First-principles data

Crystal, Space group, Case, Functional, Volume [Å³/atom], experiment
Sr2ZrTiO6, I4/m, -, SevenNet-0 (machine-learned potential), 13, -
Ge4Si, Imma, -1% biaxial strain in the (010) plane, PBEsol, 22, -
Hg2NCl, R3m, at 2 GPa, PBE, 23, -
yttrium scandium aluminum nitride YSc2AlN4, "P2/m, no. 10", -, PET-OMAD-S (machine-learned potential), 11, -
In2Al2P3As, Pmm2, -, PBEsol, 23, -
EuGeS3, "P-1, no. 2", -, PBE+U, 27, -
CaF2-type PtGa2, -, -, PBEsol, 17, volume 17.21 Å³/atom (diffraction)
VOCl3, P42/mnm, at 1.5 GPa, r2SCAN+rVV10, 19, -